Calculated properties

Crystal, Space group, Case, Method, Remark, Result, expt.
half-Heusler NbRuSb, "F-43m, No. 216", -, PET-OMAD-S (machine-learned potential), -, bulk modulus 167 GPa, -
RuAgCu2, "P4/mmm, No. 123", -, r2SCAN meta-GGA, -, volume 13.5 Å³/atom, -
rock-salt zirconium mononitride, -, at 10 GPa, DFT-LDA, -, volume 11.2 Å³/atom, ZrN (Fm-3m) at ambient pressure: volume 11.99 Å³/atom (diffraction)
MgS2, Pa-3, -, PET-OMAD-S (machine-learned potential), -, mean lattice thermal conductivity at 300 K 9.505 W/(m K); mean lattice thermal conductivity at 300 K with a single isotope of each element 9.688 W/(m K), -
alpha-germanium monotelluride, "R3m, No. 160", -3% biaxial strain in the (0001) plane, DFT (PBEsol), -, bulk modulus 45 GPa, "unstrained GeTe (rhombohedral, R3m): bulk modulus 38.7 GPa (ceramic, 300 K, derived from ultrasonic sound velocities)"
HfRuNiSi2, I-4m2, -, DFT (PBEsol), -, volume 14.1 Å³/atom, -
LiZnP, F-43m, -2.25% uniaxial strain along [111], HSE06@PBE, -, theoretical band gap 1.79 eV, unstrained LiZnP (F-43m): band gap 2.04 eV (optical measurement at room temperature)
hexagonal hafnium diboride, -, -, r2SCAN+rVV10, -, density of states within about 0.2 eV of the Fermi level 0.095 states/eV per atom, -
rutile stannic oxide, "P42/mnm, No. 136", -, DFT (PBE), -, mean electron mass 0.17 m_e, electron mass 0.3 m_e (density-of-states)
2H-silver gallium oxide, -, -, PET-MAD-S 1.6 (machine-learned potential), -, mean lattice thermal conductivity at 300 K 20.23 W/(m K); lattice thermal conductivity across the c axis at 300 K 19.31 W/(m K); lattice thermal conductivity along the c axis at 300 K 22.06 W/(m K); mean lattice thermal conductivity at 300 K with a single isotope of each element 20.47 W/(m K), -
Hf2Al, "I4/mcm, No. 140", -, DFT (PBEsol), -, resistivity from phonons at 300 K (in the basal plane) 66.61 μΩ cm; resistivity from phonons at 300 K (along c) 36.06 μΩ cm; electron-phonon coupling constant λ 0.559; electrons' mean free path at 300 K 2.797 nm, -
YScGaN3, "P3m1, No. 156", -, DFT (PBEsol), -, elastic constant C33 378.7 GPa; elastic constant C44 79.81 GPa; Poisson's ratio (Hill average) 0.318; longitudinal speed of sound in a polycrystal 7.193 km/s; transverse speed of sound in a polycrystal 3.718 km/s; elastic Debye temperature 547.7 K, -
Y4Sb3P, Pm-3m, -, DFT (PBEsol), -, volume 27.1 Å³/atom, -
ordered Mg0.75Zn0.25S, "P-43m, No. 215", -, DFT (PBEsol), -, density 2.552 g/cm³; mean distance to the nearest neighbour 2.380 Å; lattice constant a 5.577 Å; mean distance from Zn to its 4 nearest neighbours 2.346 Å; mean distance from Mg to its 4 nearest neighbours 2.439 Å, -
TiGe3, "I4/mmm, No. 139", -, DFT (PBE), -, density of states within about 0.2 eV of the Fermi level 0.599 states/eV per atom; mean Fermi velocity 4.641 10⁵ m/s, -
zinc-blende cadmium(II) sulfide, -, at 8 GPa, Stillinger-Weber (force field), -, volume 22.2 Å³/atom, CdS (F-43m) at ambient pressure: volume 24.81 Å³/atom (diffraction)
TiWN, P3m1, -, PET-OMat-S (machine-learned potential), -, shear modulus (Hill average) 111.3 GPa; Young's modulus (Hill average) 288.7 GPa; elastic constant C11 408.5 GPa; elastic constant C12 120.7 GPa; elastic constant C13 168.9 GPa; elastic constant C33 406.1 GPa, -
Na, Im-3m, -, PET-OMAD-S (machine-learned potential), -, volume 36.2 Å³/atom, "volume 39.49 Å³/atom (293 K, diffraction)"
Nb2TaC3, "P-3m1, No. 164", -, PBE+SOC, -, density of states within about 0.2 eV of the Fermi level 0.323 states/eV per atom, -
NbIrCo2, "P4/mmm, No. 123", -, DFT (PBEsol), -, bulk modulus 289 GPa, -
HfTi2NbN4, "P-6m2, No. 187", -, r2SCAN meta-GGA, -, elastic constant C33 621.2 GPa; elastic constant C44 106.5 GPa; Poisson's ratio (Hill average) 0.268; longitudinal speed of sound in a polycrystal 7.711 km/s; transverse speed of sound in a polycrystal 4.341 km/s; elastic Debye temperature 660.0 K, -
tantalum phosphide (TaP), "P63/mmc, No. 194", -, DFT (PBEsol), doubtful, mean Fermi velocity 3.866 10⁵ m/s, -
PdS, P63/mmc, on the lattice of NiS, DFT-LDA, without LO-TO splitting, top optical phonon 391 cm-1, "unstrained PdS (tetragonal PdS, P42/m): highest zone-centre phonon 400.1 cm⁻¹ (ceramic, 10 K, Raman scattering)"
zinc-blende GaP, F-43m, -, DFT-LDA, -, theoretical band gap 1.40 eV, band gap 2.35 eV
Al3BAs4, "P-43m, No. 215", -, DFT (PBEsol), -, density 3.981 g/cm³; mean distance to the nearest neighbour 2.262 Å; lattice constant a 5.466 Å; mean distance from Al to its 4 nearest neighbours 2.447 Å; mean distance from B to its 4 nearest neighbours 2.150 Å, -
cubic CoSe2, Pa-3, -, DFT (PBEsol), without LO-TO splitting, top optical phonon 266 cm-1, -
TiTaNb2, "Fm-3m, No. 225", -, r2SCAN+SOC, -, volume 17.7 Å³/atom, -
NbWAl6, "Cmmm, No. 65", -, WC, -, density of states within about 0.2 eV of the Fermi level 0.368 states/eV per atom, -
wurtzite zinc(II) sulfide, -, -, AM05, -, volume 19.4 Å³/atom, volume 19.81 Å³/atom (diffraction)
beryllium (Be), "P63/mmc, No. 194", -1.2% uniaxial strain along [0001], r2SCAN meta-GGA, -, volume 7.8 Å³/atom, unstrained Be (P63/mmc): volume 8.11 Å³/atom (diffraction)
HfNiGe, "F-43m, No. 216", -2.4% biaxial strain in the (001) plane, DFT (PBE), -, "hole mass (harmonic mean over directions) 0.497 m_e; energy relative to the unstrained cell 16.76 meV/atom; mean in-plane stress, positive in tension -7.215 GPa", -
C15 TaV2, Fd-3m, at 4 GPa, DFT (PBE), -, volume 14.9 Å³/atom, TaV2 (Fd-3m) at ambient pressure: volume 15.29 Å³/atom (diffraction)